DFT results

We ran PBEsol+DMFT on the (110) surface of FeIr2Rh [Pmm2] (8.7 Å film) (remark: not the ground state) and found that its largest lasting moment of a d shell in the paramagnet is 2.456 μB and its largest instantaneous moment of a d shell is 2.754 μB.
We ran r2SCAN+rVV10 on nitrogen substituting for oxygen (N$_{\mathrm{O}}$) in rhombohedral CoMgO$_3$ [R$\bar{3}$, no. 148] (1-in-24 replacement) and found that its net spin moment of the cell is 7 μB and its largest spin moment on one atom is 0.920 μB.
We ran DFT (PBEsol) on tetragonal Na$_2$FrAsS$_4$ (100) [I$\bar{4}$2m, no. 121] (7.2 Å thick) and found that its ionization potential is 5.67 eV.
When monoclinic SnPb$_3$S$_4$ (010) [C2/m, no. 12] (4.1 Å thick) is calculated with HSE03, the ionization potential is 5.06 eV.
We ran PET-MAD-S 1.6 (machine-learned potential) on monoclinic lanthanum sesquisulfide (010) [C2/m, no. 12] (6.3 Å thick) and found that its surface energy is 0.54 J/m².
As measured, CuTbSb2 (P4/nmm) has an ordered moment of 7.8 μB (for Tb, 1.4 K, neutron powder diffraction). When tetragonal CuTbSb$_2$ [P4/nmm, no. 129] is calculated with PBEsol+SOC, the density of states within about 0.2 eV of the Fermi level is 1.919 states/eV per atom, the largest spin moment on one atom is 5.628 μB and the largest orbital moment on one atom, in size is 1.801 μB.
When orthorhombic Fe$_2$RbTe$_3$ [Cmcm, no. 63] is calculated with PBEsol+DMFT, the largest lasting moment of a d shell in the paramagnet is 1.723 μB and the largest instantaneous moment of a d shell is 2.312 μB.
We ran HSE06 hybrid DFT on W substituting for Hf in Hf2NbMo3 [R-3m] (1 in 8) and found that its density of states within about 0.4 eV of the Fermi level is 0.400 states/eV per atom.